At the GGA-PBE level, IrCuAl6 in P-6m2, no. 187 (at a pressure of 2.5 GPa) shows a lattice constant a of 4.310 Å, a lattice constant c of 7.610 Å, a density of 5.664 g/cm³, a mean distance to the nearest neighbour of 2.489 Å, a shortest distance from Ir to its first shell of neighbours of 2.488 Å and a longest distance from Ir to its first shell of neighbours of 2.820 Å.
At the GGA-PBE level, SnO2 in I41/amd (on the lattice of TiO2) shows a computed band gap of 2.89 eV. When SnO2 (P42/mnm) is measured, the band gap is 3.6 eV (n-type).
At the rev-vdW-DF2 level, SnGe in P63mc (remark: doubtful: it includes the strain energy of another functional's geometry) shows a formation energy of 0.05 eV per atom.
According to GGA-PBE, MgZn6O7 in Imm2, no. 44 (under biaxial strain of +2% in the (001) plane) has an electron effective mass of 0.17 electron masses.
According to GGA-PBE, NiCu3Al4 in P4/mmm, no. 123 has a computed band gap of 0.00 eV.
According to DFT-LDA, scandium monotelluride (ScTe) in Fm-3m, no. 225 (lattice fixed to that of ScSe) (remark: without LO-TO splitting) has a highest zone-center phonon of 326 cm⁻¹.
According to HSE, zinc-blende CdS in F-43m has a computed band gap of 1.96 eV. When CdS (F-43m) is measured, the band gap is 2.5 eV (β, zincblende).
At the GGA-PBEsol level, BiScH6 in Fm-3m, no. 225 (remark: without LO-TO splitting) shows a highest zone-center phonon of 1658 cm⁻¹.
According to DFT-LDA, zinc oxide (ZnO) in P4/nmm, no. 129 (remark: doubtful: it relaxed to a cell whose proportions differ from the given one's by over 8%) has a volume of 10.4 Å³ per atom. In experiments on ZnO (P63mc), the volume is 11.90 Å³/atom (298 K, diffraction).
At the rev-vdW-DF2 level, MgSn3O4 in P4mm, no. 99 (at a pressure of 1.5 GPa) shows a volume of 16.8 Å³ per atom.
At the HSE06@PBE level, wurtzite beryllium oxide in P63mc, no. 186 shows a computed band gap of 9.51 eV. When it is measured, the band gap is 10.63 eV (wurtzite, 77 K, direct).
According to r²SCAN, SrCaTi2O6 in I-42m, no. 121 (under biaxial strain of -1.2% in the (001) plane) has a strain normal to the (001) plane of 0.850 %.
According to PET-OMAD-S (machine-learned potential), calcite-type indium borate in R-3c, no. 167 (biaxially strained by -4.5% in the (10-10) plane, cell otherwise fixed) has an energy relative to the unstrained cell of 53.43 meV/atom and a mean in-plane stress, positive in tension of -20.11 GPa.
At the GGA-PBEsol level, CdMg2ZnTe4 in P-42m, no. 111 ([100] axis strained by +2%, remaining dimensions unchanged) shows a mean distance to the nearest neighbour of 2.721 Å, a shortest distance from Te to its first shell of neighbours of 2.668 Å and a longest distance from Te to its first shell of neighbours of 2.828 Å.
At the GGA-PBEsol level, SiO2 in Cc shows a computed band gap of 5.60 eV. Experimentally, SiO2 (quartz, P3121) has a band gap of 9.0 eV (approximate).
According to GGA-PBEsol, wurtzite gallium nitride in P63mc, no. 186 (under biaxial strain of -2% in the (0001) plane) has a volume of 11.0 Å³ per atom. Experiment gives unstrained GaN (P63mc) a volume of 11.52 Å³/atom (diffraction).
At the PW91 level, HfZrPdP in P21/m, no. 11 shows a volume of 18.1 Å³ per atom.
At the PET-OMat-S (machine-learned potential) level, Tl2LiInCl6 in P4/mmm, no. 123 shows an elastic constant C44 of 4.58 GPa.
According to HSE06@PBE, Mg4SeTe3 in P3m1, no. 156 (under biaxial strain of -1% in the (0001) plane) has a computed band gap of 2.68 eV.
According to TPSS, Sn3ZnS4 in P3m1, no. 156 has an electron effective mass of 0.87 electron masses.
According to DFT-LDA, As2Sb2SeTe5 in Pm, no. 6 (under biaxial strain of -1% in the (001) plane) (remark: doubtful: the k-points may have missed a band edge, or a crossing of bands) has a computed smallest direct gap of 0.257 eV.
According to GGA-PBEsol, alpha-ditungsten carbide in P-3m1, no. 164 (under biaxial strain of +0.8% in the (0001) plane) has a lowest optical phonon at the zone centre (negative if imaginary) of 135.0 cm⁻¹.
According to GGA-PBEsol, a sheet of SnGeSe2 (+1.2% biaxial strain in its plane) (remark: doubtful) has an electron affinity of 3.74 eV.
At the PBE+U level, Mg5ZrCr4O15 in Pmm2 shows a volume of 12.8 Å³ per atom.